Calculated properties

With GGA-PBEsol, we obtain for the (11-20) surface of GaAlSb2 in R3m (8.7 Å film) an average nearest-neighbour interatomic distance of 2.644 Å, a slab thickness d between the centres of the outermost atoms of 7.156 Å and a minimum interatomic distance of 2.628 Å. Calculations on a neutral Hf vacancy in Zr2HfSiO8 in Cmmm (48-atom cell) with GGA-PBE yield a net spin magnetisation per cell of 3.926 Bohr magnetons and a largest local magnetic moment (spin contribution) of 0.367 Bohr magnetons. Calculations on the (001) facet of monoclinic IrRh2Al3 in C2/m, monoclinic (6.3 Å film) with GGA-PBEsol yield an average nearest-neighbour interatomic distance of 2.543 Å, a slab thickness d between the centres of the outermost atoms of 4.327 Å and a minimum interatomic distance of 2.507 Å. Calculations on a neutral In vacancy (4-fold site) in InAlO3 in Cm (30-atom cell, from the pure elements) with r²SCAN yield an E_f of 7.45 eV. With MACE-MPA-0 (machine-learned potential), we obtain for AlIn2B3N6 in Cm an average volume per atom of 11.2 Å^3/atom. With GGA-PBEsol, we obtain for the (110) facet of cubic GeNiSi in F-43m, cubic (9.8 Å film) a DOS within ~0.2 eV of E_F of 0.337 states/eV per atom. With rev-vdW-DF2, we obtain for a nanosheet of monoclinic ordered Sn0.5Ge0.5Bi2Te4 in C2/m, monoclinic (1 layer) a CBM depth below vacuum of 4.48 eV. Calculations on a nanosheet of tetragonal ordered GaSb0.5As0.5 in P4mm, tetragonal (2 layers) with PBEsol+D3 yield a theoretical band gap of 0.00 eV. As measured, bulk GaSb0.5As0.5 (alloy, F-43m) has a band gap of 0.81 eV. With GGA-PBEsol, we obtain for a (111) film of HfIr3 (about 9 Å thick, with Ta for the outermost Hf) a DOS within ~0.2 eV of E_F of 1.040 states/eV per atom. Calculations on the (100) facet of tetragonal LuNi2B2C in I4/mmm, tetragonal (3.4 Å film) with PW91 (remark: doubtful: it includes the strain energy of another functional's geometry) yield an E_surf of 2.13 J m-2. Calculations on monoclinic ordered PbS0.5Se0.5 in Cm, monoclinic with r²SCAN (remark: doubtful) yield an average electron effective mass of 0.21 m0. With GGA-PBEsol, we obtain for Ni substituting for Co in Ir3Co3Al2 in P-6m2 (11.1% Ni) a DOS within ~0.4 eV of E_F of 1.202 states/eV per atom, an electron spin polarization in an energy window around E_F of -34.74 % and a largest local magnetic moment (spin contribution) of 1.328 Bohr magnetons. Calculations on the (110) facet of monoclinic LiPS3 in C2/m, monoclinic (11.3 Å film) with PBE0@PBE yield a theoretical band gap of 3.98 eV. With GGA-PBE, we obtain for a neutral Y vacancy in a sheet of Y2Te2S (35-atom cell) a height difference Δz between the highest and lowest atoms of 6.920 Å, a mean outward NN displacement Δr around the defect of -0.090 Å and a maximum host-atom displacement of 1.267 Å. With GGA-PBE, we obtain for Al_Ga (3-fold site) in tetragonal LuCoGa5 in P4/mmm, tetragonal (1 in 20) a unit-cell parameter a of 4.186 Å, a lattice parameter c of 6.760 Å, a doped-site bond distance d_avg, averaged over the 3 nearest neighbours of 2.486 Å and an atomic volume change ΔΩ/Ω_0 of -0.133 %. Calculations on N_O (site 1 of 10) in monoclinic Ta3SbO10 in Pm, monoclinic (10% N) with GGA-PBE yield a unit-cell parameter a of 3.888 Å, a lattice parameter b of 3.883 Å, a lattice parameter c of 13.21 Å, a doped-site bond distance d_avg, averaged over the 2 nearest neighbours of 2.051 Å and an atomic volume change ΔΩ/Ω_0 of 0.709 %. With GGA-PBEsol, we obtain for a neutral Si vacancy (next to 2 C) in Ge3Si2C in Cm (36-atom cell) a DOS within ~0.4 eV of E_F of 0.209 states/eV per atom. With PW91, we obtain for SnSi5 in C2/m a theoretical energy gap between occupied and unoccupied states of 0.136 eV. Calculations on wurtzite InAs in P63mc with HSEsol yield a theoretical band gap of 0.39 eV. In experiments on InAs (wurtzite, P63mc), the band gap is 0.44 eV (nanostructure, 300 K, polarized photocurrent spectroscopy). Calculations on P substituting for S (site 1 of 4) in HfSnS4 in P3m1 (1 in 16) with GGA-PBE (remark: doubtful) yield a net spin magnetisation per cell of 0.214 Bohr magnetons and a largest local magnetic moment (spin contribution) of 0.079 Bohr magnetons. Calculations on the (100) facet of monoclinic Al2Cu in C2/m, monoclinic (6.7 Å film) with PET-MAD-S 1.6 (machine-learned potential) yield an E_surf of 1.05 J m-2. With PET-OMat-S (machine-learned potential), we obtain for tetragonal V2FePd in P4/mmm, tetragonal a bulk modulus B of 196 GPa. Calculations on Si_Ge (q = 0) in orthorhombic ordered Ge0.25Si0.75O2 in Cmmm, orthorhombic (48-atom cell, from the pure elements) with GGA-PBE (remark: doubtful) yield an E_f of -3.09 eV. With GGA-PBEsol, we obtain for monoclinic Fe3CoNi4 in Pm, monoclinic a total magnetic moment per atom of 1.43 μB per atom.